At the r²SCAN level, CoPd (P-6m2) (under uniaxial strain of -1.5% in the [0001] direction) shows a computed band gap of 0.00 eV. In the lab, unstrained Pd0.5Co0.5 (alloy) shows a band gap of 0 eV (metallic, no gap).
According to GGA-PBE, HfMoP2 (Imm2) has a density of states within about 0.2 eV of the Fermi level of 0.199 states/eV per atom and a mean Fermi velocity of 2.949 10⁵ m/s.
According to GGA-PBE, Pb6SiO8 (P63mc) (remark: doubtful: it includes the strain energy of another functional's geometry) has a formation energy of -1.37 eV per atom.
At the PET-OMAD-S (machine-learned potential) level, Pt8Bi2Te (P4/mmm) (at 4.5 GPa) shows a volume of 17.7 Å³ per atom.
According to PET-OMAD-S (machine-learned potential), Ga4B3P7 (Cm) (under uniaxial strain of -1.5% in the [001] direction) has a volume of 15.8 Å³ per atom.
At the GGA-PBE level, PbSi3Ge4 (Amm2) shows a lattice constant a of 4.085 Å, a lattice constant b of 8.221 Å, a lattice constant c of 11.66 Å, a density of 4.934 g/cm³ and a mean distance to the nearest neighbour of 2.467 Å.
At the PBE+D3(BJ) level, TiSSe (Imm2) shows a density of states within about 0.4 eV of the Fermi level of 0.407 states/eV per atom.
At the Stillinger-Weber (force field) level, CdZnSe2 (P3m1) (shear strain of +4.5% between the [1-100] and [0001] directions) shows an energy relative to the unstrained cell of 3.889 meV/atom and a shear stress of 1.132 GPa.
At the GGA-PBE level, CdMgSSe (P3m1) shows a volume of 26.4 Å³ per atom.
At the MACE-MPA-0 (machine-learned potential) level, Co2Pt5IrSi8 (Cm) shows a lowest optical phonon at the zone centre (negative if imaginary) of 52.04 cm⁻¹.
According to MACE-MPA-0 (machine-learned potential), Al2NP (R3m) has a lowest optical phonon at the zone centre (negative if imaginary) of 157.7 cm⁻¹.
According to GGA-PBE, W3Pd8Ni12Si6 (Fm-3m) has a lattice constant a of 11.54 Å.
According to r²SCAN, Ta6CN5 (P2/m) has a volume of 10.8 Å³ per atom.
According to GGA-PBEsol, La5ScO9 (R3) has a mean electron effective mass of 1.08 electron masses.
At the GFN1-xTB (tight binding) level, hexagonal BN (-3% biaxial strain in (0001), no Poisson relaxation) shows a computed band gap of 3.59 eV. In the lab, unstrained BN (hexagonal, P63/mmc) shows a band gap of 6.4 eV (approximate).
According to SevenNet-0 (machine-learned potential), Cs4GaVCl12 (R-3m) (remark: without LO-TO splitting) has a highest zone-center phonon frequency of 336 cm⁻¹.
According to MEAM (force field), MnFeNi6 (Fm-3m) (remark: without LO-TO splitting) has a highest zone-center phonon frequency of 312 cm⁻¹.
At the WC level, L10 FePt ((001) plane strained biaxially by +0.8%) shows a volume of 13.7 Å³ per atom. Experimentally, unstrained FePt (P4/mmm) has a volume of 13.70 Å³/atom (diffraction).
According to r2SCAN+rVV10, La2NiSnO6 (P21/c) (collinear AFM, moments changing sign from one (001) plane to the next) has a largest spin moment on one atom of 1.646 μB and an energy relative to the ferromagnetic start of -7.65 meV per Ni atom.
According to SCAN, SnSiO4 (Ima2) has a computed band gap of 3.06 eV.
According to GGA-PBEsol, Ba5In4S7Te4 (Imm2) (+1% biaxial strain in the (001) plane) has a volume of 31.1 Å³ per atom. Experimentally, unstrained Ba5In4S7Te4 (Imm2) has a volume of 31.43 Å³/atom (293 K, diffraction).
According to SCAN, V3Ga (Cmmm) (remark: doubtful: it includes the strain energy of another functional's geometry) has an energy relative to the P63/mmc structure of 48.01 meV/atom.
According to GGA-PBE, MgZnO2 (Pmn21) ((001) plane strained biaxially by -1%) has a mean electron effective mass of 0.26 electron masses.
According to rev-vdW-DF2, AlB3N4 (P-6m2) (at 4 GPa) has a mean electron effective mass of 0.51 electron masses.
According to GGA-PBE, Sn3Ge3As8 (R3) has a volume of 26.1 Å³ per atom.
At the GGA-PBEsol level, Th2SbN2 (I4/mmm) ((001) plane strained biaxially by -2%) shows a lowest optical phonon at the zone centre (negative if imaginary) of 73.69 cm⁻¹.
According to PBE+D3(BJ), W3MoSe8 (Imm2) ((010) plane strained biaxially by -3%) has a longest distance from Mo to its first shell of neighbours of 2.515 Å and a strain normal to the (010) plane of 1.223 %.
According to GGA-PBEsol, Fe2RhAl (P4/mmm) has a density of 8.199 g/cm³, a mean distance to the nearest neighbour of 2.546 Å, a lattice constant a of 2.653 Å, a lattice constant c of 6.949 Å and a mean distance from the Rh site to its 12 nearest neighbours of 2.603 Å.
According to WC, CoPt3AgCd3 (P4mm) (at the lattice parameters of CoAu3AgCd3) has a net magnetic moment of 0.23 μB per atom.
According to GGA-PBEsol, γ-CuTi-type TiAg (at 3 GPa) has a change in volume of -2.307 %.
At the GGA-PBEsol level, TiIrSi2 (P21/m) (under uniaxial strain of +2.25% in the [001] direction) shows a lattice constant a of 4.621 Å, a lattice constant b of 3.954 Å, a lattice constant c of 6.243 Å, a density of 8.754 g/cm³, a mean distance to the nearest neighbour of 2.428 Å and a shortest distance from Ti to its first shell of neighbours of 2.435 Å.
According to PET-MAD-S 1.6+D3(BJ) (machine-learned potential), Ba2Cd2BiAsF2 (P4mm) ((001) plane strained biaxially by +1%) has a volume of 24.8 Å³ per atom.